PBEsol gives a freestanding sheet of ordered InSe0.5S0.5 (+1.2% biaxial strain in its plane) (remark: doubtful) a conduction band minimum below the vacuum level of 4.7 eV.
optB88-vdW gives IrGe (space group No. 62) (-1% biaxial strain in the (001) plane) an average volume per atom of 16 Å³ per atom. Experimentally, unstrained IrGe (Pnma) has a volume of 15.37 Å³/atom (diffraction).